Simulation summary

crystal  symmetry  case  functional  remark  result  experiment
Au<sub>3</sub>SnBi<sub>2</sub>  #69  -  HISS  -  volume 24.7 Å³/atom  -
HgCdC<sub>4</sub>N<sub>4</sub>S<sub>4</sub>  #82  lattice parameters set to HgZnC<sub>4</sub>N<sub>4</sub>S<sub>4</sub> values  DD-r2SCANH  -  calculated band gap 4.96 eV  unstrained HgCdC4N4S4 (I-4): band gap = 3.27 eV
BaSrMg<sub>4</sub>In<sub>2</sub>Ga<sub>2</sub>  #38  -  LDA  -  volume 25.2 Å³/atom  -
ZrNi<sub>2</sub>P<sub>2</sub>  #164  -  PBEsol  -  lowest optical phonon at the zone centre (negative if imaginary) 149.0 cm⁻¹  -
KScGeBr3Cl3  P1  -  LAK  doubtful: it includes the strain energy of another functional's geometry  energy of formation -1.81 eV/atom  -
brownmillerite Sr2In2O5  Ima2  +1% uniaxial strain along [001]  LMBJ  -  calculated smallest direct gap 2.924 eV  -
SrHfNb<sub>2</sub>O<sub>8</sub>  #164  -  r2SCAN+D3(BJ)  -  lowest optical phonon at the zone centre (negative if imaginary) -57.12 cm⁻¹; mean electronic relative permittivity 3.431; long-wavelength refractive index (mean over directions) 1.852; birefringence (extraordinary less ordinary index) -0.037  -
Y<sub>2</sub>RuPdZn  #44  -  optB88-vdW  doubtful: it includes the strain energy of another functional's geometry  energy of formation -0.64 eV/atom  -
Ti2Pt2AlSb  I-42d  -  r2SCAN+rVV10  doubtful: it includes the strain energy of another functional's geometry  energy of formation -0.99 eV/atom  -
TiO2(B)  C2/m  -  r2SCAN  -  density 3.699 g/cm³; mean distance to the nearest neighbour 1.856 Å; lattice constant a 12.21 Å; lattice constant b 3.744 Å; lattice constant c 6.560 Å; β of the conventional cell 107.0 °  density = 3.73 g/cm³ (TiO2(B), monoclinic), a = 12.179, b = 3.741, c = 6.525 Å (powder, diffraction, on the paper's own axes)
ZnV<sub>4</sub>GaC<sub>2</sub>  #187  lattice parameters set to MgV<sub>4</sub>GaC<sub>2</sub> values  PBEsol  -  calculated band gap 0.00 eV  -
Hf<sub>2</sub>Ti<sub>2</sub>N<sub>4</sub>SO  #38  -  PBEsol  doubtful: the cell and its end members may not have kept one structure  energy of mixing from HfTiN2O and HfTiN2S in the I4mm structure 63.58 meV/atom  -
Sr2CdO3  Imm2  -  r2SCAN  -  bulk modulus 100 GPa  -
Ta<sub>3</sub>Al<sub>5</sub>  #42  -  HSEsol  -  calculated band gap 0.00 eV  -
La2Ag2SiAl  P3m1  -  PBEsol  -  lowest optical phonon at the zone centre (negative if imaginary) 75.92 cm⁻¹  -
Ta<sub>2</sub>NbMoC<sub>3</sub>  #160  -  SevenNet-l3i5 (machine-learned potential)  -  bulk modulus 257 GPa  -
LuAu<sub>2</sub>GaS<sub>4</sub>  #82  -  DD-RSH-CAM+SOC  -  calculated band gap 1.95 eV  -
Al<sub>2</sub>Si<sub>2</sub>AsP  #8  -  PBEsol  doubtful  static permittivity 12.1  -
YHBrI  P63mc  at 3 GPa  MACE-MPA-0+D3(BJ) (machine-learned potential)  -  volume 22.1 Å³/atom  -
LiRhNiIn  #216  -  PBEsol  -  elastic constant C44 69.16 GPa; Poisson's ratio (Hill average) 0.348; longitudinal speed of sound in a polycrystal 4.727 km/s; transverse speed of sound in a polycrystal 2.281 km/s; elastic Debye temperature 318.2 K  -
Ag2Zn2TeO6  C2/m  at 8 GPa  HSE06  -  calculated smallest direct gap 2.292 eV  -
Hg<sub>3</sub>STe<sub>2</sub>  #156  -  r2SCAN  -  energy of formation -0.17 eV/atom  -
VTa4NbC6  P3m1  -  rSCAN  -  volume 10.8 Å³/atom  -
Ga<sub>3</sub>BP<sub>3</sub>Sb  #38  -  HSE06  -  energy of formation -0.28 eV/atom  -